Computed values

formula  symmetry  system  method  remark  result  measured
altaite (PbTe)  -  Ti_Pb defect, 1 of 16 replaced  DD-RSH-CAM  doubtful  computed widest gap near the Fermi level 1.135 eV; computed gap between filled and empty levels 1.135 eV  undoped PbTe (Fm-3m): band gap = 0.29 eV (powder, diffuse reflectance)
(001) orthorhombic Nb-Mo-Cu compound Nb6Mo5Cu surface  Immm, orthorhombic  film thickness 6.7 Å  PBEsol  -  computed band gap 0.0 eV  -
Ra2GeO4  I4/mmm  (001) surface, 6.7 Å film  r2SCAN+D3(BJ)  -  surface energy 0.4 J/m2  -
orthorhombic InGa2P2Sb  Imm2, orthorhombic  -  r²SCAN  -  mean electron mass 0.07 m_e  -
cubic manganese zinc iron oxide (MnZnFe4O8)  F-43m, cubic  -  PBEsol+DMFT  -  largest lasting moment of a d shell in the paramagnet 4.797 μB; largest instantaneous moment of a d shell 4.817 μB  -
Rh3Pt  P63/mmc  (0001) surface, 8.8 Å film  r2SCAN+SOC  -  surface energy 2.0 J/m2  -
RuO2  Pa-3  Bi substituting for Ru, 25% Bi  vdW-DF3-opt1  -  density of states within about 0.4 eV of the Fermi level 0.606 states/eV per atom  -
(10-10) hexagonal Cu-Zn compound Cu7Zn2 surface  P-62m, hexagonal  film thickness 18.0 Å  LDA  -  work function 5.0 eV  -
(101) delta′-Ti2N surface  -  film thickness 11.2 Å  HSE06  doubtful: it includes the strain energy of another functional's geometry  surface energy 2.7 J/m2  -
monoclinic RhTeCl  C2/m, monoclinic  -  TASK  -  computed band gap 1.1 eV  band gap = 0.7 eV (295 K, transmission EELS excitation onset)
hexagonal potassium zinc antimonide (KZnSb)  P-6m2, hexagonal  V_K^× defect, 24-atom supercell, referenced to the pure elements  r²SCAN  doubtful  defect formation energy 2.2 eV  -
BiInS3  Pnma  As substituting for Bi, 1 in 8  r²SCAN  -  substitution energy 0.8 eV  -